{"compound": "Pb3SnSe3Te", "space_group": "Amm2", "system": "-3% biaxial strain in the (001) plane, other dimensions held", "method": "r2SCAN meta-GGA", "R(589 nm) [%]": 57.98, "index of refraction n for 589 nm light": 5.835, "extinction coefficient k at 589 nm": 2.970, "index of refraction n for 193 nm light": 0.941, "extinction coefficient k at 193 nm": 1.504}
{"compound": "C10H10Cl2HgN6O2", "space_group": "P-1", "system": "1 GPa", "method": "r2SCAN+rVV10+SOC", "cell volume per atom [A^3/atom]": 10.1, "experiment": "C10H10Cl2HgN6O2 (P-1) at ambient pressure: volume = 11.54 Å³/atom (298 K, diffraction)"}
{"compound": "Al3B3P4As2", "space_group": "P3m1", "method": "GGA-PBEsol", "cell volume per atom [A^3/atom]": 16.5}
{"compound": "Cr5Al2CN2", "space_group": "R-3m", "system": "spins ferromagnetic", "method": "HSE06 hybrid DFT", "magnetic moment [Bohr magnetons per atom]": 0.90}
{"compound": "HfIr6Sn", "space_group": "Cmmm", "system": "P4/mmm configuration", "method": "TASK", "DOS within ~0.4 eV of EF [states/eV per atom]": 0.681}
{"compound": "delta-HfN", "method": "r2SCAN meta-GGA", "volumetric mass density [g/cm³]": 13.80, "mean nearest-neighbour distance [Å]": 2.262, "lattice parameter a [Å]": 4.525, "shortest interatomic distance involving Hf [Å]": 2.262, "experiment": "density = 13.84 g/cm³ (cubic, theoretical), a = 4.525 Å (rock-salt)"}
{"compound": "V2IrCo", "space_group": "R-3m", "method": "r2SCAN meta-GGA", "remark": "not the ground state; doubtful", "VRH shear modulus G [GPa]": 60.69, "Young's modulus E in the Hill approximation [GPa]": 166.9, "C11 [GPa]": 356.2, "C12 [GPa]": 176.5, "C13 [GPa]": 135.1, "C33 [GPa]": 394.8}
{"compound": "Sc8Au6CdIn", "space_group": "C2/m", "method": "r2SCAN meta-GGA", "average Cd-site bond length (14 nearest neighbors) [Å]": 3.136}
{"compound": "InAl2BP4", "space_group": "Imm2", "method": "GGA-PBEsol", "ΔEf [eV/atom]": 0.06}
{"compound": "Mn2Ga3", "space_group": "P4/m", "system": "no spin", "method": "DFT-LDA", "remark": "doubtful: it includes the strain energy of another functional's geometry", "energy referenced to the solution from a ferromagnetic initial guess [meV per Mn atom]": 101.0}
{"compound": "SnMoSe4", "space_group": "Cm", "system": "8 GPa", "method": "r2SCAN+rVV10", "lattice parameter a [Å]": 11.52, "lattice parameter b [Å]": 3.410, "c lattice constant [Å]": 6.403, "volumetric mass density [g/cm³]": 7.167, "mean nearest-neighbour distance [Å]": 2.545, "shortest Sn–neighbor distance in the first coordination shell [Å]": 2.703}
{"compound": "TlCuF3", "space_group": "Pm-3m", "method": "MACE-MPA-0 (machine-learned potential)", "cell volume per atom [A^3/atom]": 14.4}
{"compound": "BaAsP2", "space_group": "P-1", "method": "DFT-LDA", "remark": "doubtful: it includes the strain energy of another functional's geometry", "ΔEf [eV/atom]": -0.67}
{"compound": "Ge8SiC7", "space_group": "P3m1", "system": "+1.6% biaxial strain in the (0001) plane", "method": "GFN1-xTB (tight binding)", "DOS within ~0.4 eV of EF [states/eV per atom]": 0.257, "elastic strain energy [meV per atom]": 7.037, "average in-plane normal stress (+ tensile, − compressive) [GPa]": 4.890}
{"compound": "ErZrCo2", "space_group": "Fm-3m", "method": "GGA-PBEsol", "largest atomic spin magnetic moment [μ_B]": 2.604}
{"compound": "TaHf2C2", "space_group": "R-3m", "method": "MACE-MPA-0 (machine-learned potential)", "ΔEf [eV/atom]": -0.75}
{"compound": "Lu4AuCu2Ga", "space_group": "R-3m", "method": "GGA-PBEsol", "DOS within ~0.2 eV of EF [states/eV per atom]": 0.601, "VRH shear modulus G [GPa]": 38.73, "Young's modulus E in the Hill approximation [GPa]": 101.7, "C11 [GPa]": 148.6, "C12 [GPa]": 65.01, "C13 [GPa]": 58.49}
{"compound": "V4N", "space_group": "Pm-3m", "system": "(110) in-plane biaxial strain of +1%", "method": "GGA-PBEsol", "calculated band gap [eV]": 0.00}
{"compound": "MnFe2MgN", "space_group": "P4/mmm", "system": "-1% biaxial strain in the (001) plane", "method": "MACE-MPA-0 (machine-learned potential)", "cell volume per atom [A^3/atom]": 11.3}
{"compound": "ordered Sn0.625Si0.375", "space_group": "P-4m2", "system": "[110]–[001] shear strain: +1.12%", "method": "BEEF-vdW", "DOS within ~0.2 eV of EF [states/eV per atom]": 0.109}
{"compound": "ordered MgSe0.125Te0.875", "space_group": "Pmm2", "system": "+4.5% axial strain along [010] at fixed cross-section", "method": "HSE06 hybrid DFT", "calculated band gap [eV]": 2.77}
{"compound": "CaPbSeO6", "space_group": "P312", "method": "r2SCAN meta-GGA", "cell volume per atom [A^3/atom]": 13.3}
{"compound": "ordered Hf0.5Ti2.5C2", "space_group": "P3m1", "system": "12 GPa", "method": "DFT-LDA", "DOS within ~0.2 eV of EF [states/eV per atom]": 0.343}
{"compound": "ordered Si0.5Sn0.5", "space_group": "P-3m1", "system": "+1% strain applied along the [11-20] axis", "method": "HSE06 hybrid DFT", "elastic strain energy [meV per atom]": 0.954, "σ (uniaxial, tension positive) [GPa]": 1.141}